Calculated properties

Calculations on LiAuSn (P63/mmc) with r2SCAN meta-GGA yield an average volume per atom of 19.3 Å³/atom. In experiments on LiAuSn (P63/mmc), the volume is 19.01 Å³/atom (diffraction). Calculations on TiPt₄Zn₂Ga (#123) with r2SCAN meta-GGA yield a principal component of the electric field gradient at the titanium site of 0.05 ×10²¹ V/m², a titanium electric field gradient (EFG) asymmetry parameter of 0.00, a size of the Ti NMR quadrupolar coupling C_Q of 0.327 MHz, a position of the highest-frequency peak in the titanium NQR spectrum of 0.070 MHz, a principal component of the electric field gradient at the gallium site of 1.60 ×10²¹ V/m² and a gallium electric field gradient (EFG) asymmetry parameter of 0.00.